DFT results

crystal  space group  case  theory  remark  result  measured
trigonal CrMnPBi  P3m1  -  PBEsol  -  density of states within about 0.2 eV of the Fermi energy 0.744 states/eV per atom; ⟨v<sub>F</sub>⟩ 2.792 10⁵ m/s; spin polarization ratio near the Fermi energy -3.32 %; largest single-site spin moment (m<sub>max</sub>) 2.447 Bohr magnetons  -
tetragonal FeCo<sub>2</sub>Pt<sub>2</sub>  I4/mmm  -  MACE-MPA-0 (machine-learned potential)  -  ΔH<sub>f</sub> 0.0 eV atom⁻¹  -
cubic NaSb<sub>2</sub>  Fd-3m  lattice fixed to that of NaBi<sub>2</sub>  PBEsol+D3(BJ)  -  incompressibility 26 GPa  -
zinc-blende gallium arsenide  F-43m  -  GW (G0W0 from LDA)  -  calculated energy gap 1.0 eV  band gap = 1.42 eV (cubic, direct)
B2 NiAl  Pm-3m  +3.6% uniaxial strain along [001]  PBE  without LO-TO splitting  highest Γ-point phonon frequency 289 cm-1  -
zinc-blende boron arsenide  -  -  HSE06  -  calculated energy gap 1.9 eV  band gap = 1.82 eV (zincblende)
rhombohedral Cu<sub>2</sub>Cl<sub>3</sub>  R-3c  -  PBEsol  -  net magnetization 0.2 μ_B/atom  -
Y2InGaO6  P-6m2  at 16 GPa  HSE06@PBE  -  calculated energy gap 4.4 eV  -
SiGe  I-4m2  on the lattice of SiSn  PBE  -  density of states within about 0.2 eV of the Fermi energy 0.487 states/eV per atom  -
hexagonal HfNbN<sub>2</sub>  P-6m2  -  MACE-MPA-0 (machine-learned potential)  -  softest optical mode frequency at q = 0 (negative if unstable) 101.9 cm-1  -
L12 Fe<sub>3</sub>Pt  Pm-3m  -  LDA  -  density of states within about 0.2 eV of the Fermi energy 1.385 states/eV per atom; ⟨v<sub>F</sub>⟩ 2.896 10⁵ m/s; spin polarization ratio near the Fermi energy -11.59 %; largest single-site spin moment (m<sub>max</sub>) 2.391 Bohr magnetons  ordered moment = 2.7 μB (for Fe)
tetragonal Sr<sub>2</sub>HfPbO<sub>6</sub>  P4/mmm  -  SevenNet-l3i5 (machine-learned potential)  -  incompressibility 132 GPa  -
cubic InSn<sub>3</sub>  Fm-3m  uniaxial [111] strain of +0.8%  r2SCAN  -  volume per atom 27 Å3/atom  -
PbO (lead(II) oxide)  -  isolated sheet, +2% uniaxial strain along the shortest lattice vector, other dimensions fixed  PBEsol  -  avg. NN distance r<sub>NN</sub> 2.225 angstrom; geometric thickness (center to center of the outermost atoms) 2.686 angstrom; distance from oxygen to the closest atom in its first coordination shell 2.225 angstrom; longest O–X distance (X = first-shell neighbor) 2.498 angstrom  -
rhombohedral Li<sub>4</sub>In<sub>3</sub>GaSe<sub>8</sub>  R3m  (0001) plane strained biaxially by -0.5%  PBE  -  volume per atom 26 Å3/atom  -
rhombohedral Ce<sub>2</sub>SnPbO<sub>6</sub>  R3  (0001) plane strained biaxially by +3%  PBEsol  -  mean in-plane normal stress in the tension-positive convention 3.912 GPa  -
hexagonal close-packed iridium  -  -  PBE  -  calculated density 21.88 g/cm3; avg. NN distance r<sub>NN</sub> 2.735 angstrom; lattice constant a 2.750 angstrom; cell length c 4.455 angstrom; d<sub>min</sub>(Ir–any atom) 2.735 angstrom  Ir (Fm-3m): density = 22.5 g/cm³ (given as specific gravity)
monoclinic ordered CGe<sub>2.5</sub>Si<sub>2.5</sub>  Pm  -  GFN1-xTB (tight binding)  doubtful: it relaxed to a cell whose proportions differ from the given one's by over 8%  volume per atom 20 Å3/atom  -
GaAlP2  R3m  -  PET-OMAD-S (machine-learned potential)  -  volume per atom 20 Å3/atom  -
monoclinic PdNi<sub>3</sub>GeSi<sub>3</sub>  Pm  -  PBE  -  volume per atom 13 Å3/atom  -
L12 PdFe<sub>3</sub>  -  moments aligned ferromagnetically  PBE  -  net magnetization 2.1 μ_B/atom  -
trigonal ordered CdSe<sub>0.5</sub>Te<sub>0.5</sub>  P3m1  -  HSE06@PBE  -  calculated smallest valence-to-conduction band gap at the same k-point 0.813 eV  -
monoclinic GeZr<sub>2</sub>TiO<sub>8</sub>  C2/m  -  PBE  -  average electron effective mass 0.71 m_0  -
monoclinic Cd<sub>2</sub>MnZnS<sub>4</sub>  Cm  -  r2SCAN  -  largest single-site spin moment (m<sub>max</sub>) 4.305 Bohr magnetons  -
RuCoNi2Si8  P4mm  +1% biaxial strain in the (001) plane, other dimensions held  PBE  -  avg. NN distance r<sub>NN</sub> 2.355 angstrom; distance from silicon to the closest atom in its first coordination shell 2.311 angstrom; longest Si–X distance (X = first-shell neighbor) 3.045 angstrom  -
CoCl<sub>2</sub> (cobalt chloride)  -  isolated sheet, uniaxial strain ε<sub>yy</sub> = +1%, y in-plane and ⊥ shortest lattice vector  HSEsol  -  largest single-site spin moment (m<sub>max</sub>) 2.671 Bohr magnetons  -
rhombohedral CrF<sub>3</sub> (chromium(III) fluoride)  R-3c  moments aligned ferromagnetically  PBEsol+U  -  volume per atom 11 Å3/atom  -
K2CdSiSe4  I-4  +1.5% uniaxial strain along [110]  HSEsol  -  calculated energy gap 2.8 eV  -
orthorhombic CaI<sub>2</sub> (calcium iodide)  Pnnm  uniaxial [010] strain of +1.6%  HSE06@PBE  -  calculated energy gap 4.6 eV  unstrained CaI2 (P-3m1): band gap = 6.0 eV
1T-NiTe2  P-3m1  -  PBE+D3(BJ)  without LO-TO splitting  highest Γ-point phonon frequency 222 cm-1  -
rhombohedral TiSi<sub>3</sub>O<sub>8</sub>  R-3m  (11-20) plane strained biaxially by -0.75%  PBEsol  -  lattice constant a 5.361 angstrom; cell length c 53.48 angstrom; calculated density 1.931 g/cm3; avg. NN distance r<sub>NN</sub> 1.626 angstrom; distance from silicon to the closest atom in its first coordination shell 1.603 angstrom; longest Si–X distance (X = first-shell neighbor) 1.632 angstrom  -
Li2SrGeS4  I-42m  +0.8% biaxial strain in the (001) plane  LDA  -  lattice constant a 6.505 angstrom; cell length c 7.510 angstrom; calculated density 3.160 g/cm3; avg. NN distance r<sub>NN</sub> 2.371 angstrom; distance from strontium to the closest atom in its first coordination shell 3.051 angstrom; longest Sr–X distance (X = first-shell neighbor) 3.090 angstrom  unstrained Li2SrGeS4 (tetragonal, I-42m): density = 3.027 g/cm³ (X-ray density); unstrained Li2SrGeS4 (I-42m): a = 6.542, c = 7.751 Å (293 K, diffraction)